First-principles data

Crystal  Symmetry  System  observed  Method  Volume per atom [Å3/atom]
Li2RhH3  Cmmm  -  -  r2SCAN  8.1
MgBrF  Cm  -  -  r²SCAN+rVV10  19.8
CuI  P3m1  -  CuI (F-43m): volume 29.08 Å³/atom (diffraction)  r²SCAN+D3  26.1
SnICl  Pnma  -  -  optB86b-vdW  31.1
Rb₂NaInF₆  C2/c  -  -  r2SCAN  18.4
VCo₂Pt₂  P4/m  -  -  r2SCAN  13.2
AgS  C2/m  -  -  r²SCAN+D4  20.9
Sr2BN2Br  R-3m  -  -  PBE  22.2
NaCu₂InI₆  C2  -  -  r²SCAN+rVV10  32.9
Mn₁₀Ir₁₆P₃  P4/mmm  -  -  r2SCAN  13.8
Ac₂SnI₂  R-3m  -  -  rev-vdW-DF2  43.5
BaLaMgScTe5  Cmc21  -  -  r2SCAN  33.3
Li₈Ta₈OS₁₅  Cm  -  -  r2SCAN  15.4
Y3AlO6  Cmc21  -  -  HSE06  13.0
PdGa₂S₄  P2₁/c  -  -  r²SCAN+rVV10  20.9
LiCaC₂N  Cmc2₁  -  -  PBEsol  11.7
Li₃Cr₂O₅  P-1  -  -  r²SCAN+U  8.5
Ra₂MgTeO₆  Fm-3m  -  -  r2SCAN  14.2
MnCO₃  P2/c  -  MnCO3 (R-3c): volume 10.32 Å³/atom (diffraction)  r²SCAN+U+rVV10  10.6
V2CoB2  Cmmm  -  -  PBE  9.5
CrCl₃  C2/m  -  CrCl3 (P3212): volume 22.60 Å³/atom (diffraction)  r²SCAN+U  23.7
MoAl₅  R-3c  -  volume 15.47 Å³/atom (diffraction)  PBE  15.5
Ag₃AsS₃  R3c  -  volume 20.98 Å³/atom (diffraction)  r²SCAN+rVV10  20.9
MnPa₂O₆  C2/c  -  -  PBE+U  12.8
Ta4O7Cl5  Cmmm  -  -  r2SCAN  30.9
tetragonal CsAgCl₂  -  -  CsAgCl2 (Cmcm): volume 29.84 Å³/atom (diffraction)  r2SCAN  31.6
KLiBeTe₂  I-4m2  -  -  r²SCAN+rVV10  25.8
HfAgSn  F-43m  -  -  r2SCAN  22.4
Sr₂VSiO₆  Fm-3m  nonmagnetic calculation  -  r2SCAN  10.5
Th2V4O13  I4/mmm  -  -  r2SCAN  12.0
TiO₂  I4/mmm  -  TiO2 (P42/mnm): volume 10.39 Å³/atom (diffraction)  r2SCAN  11.9
NiCr₂O₄  C2/m  -  NiCr2O4 (I41/amd): volume 10.07 Å³/atom (diffraction)  r2SCAN  10.2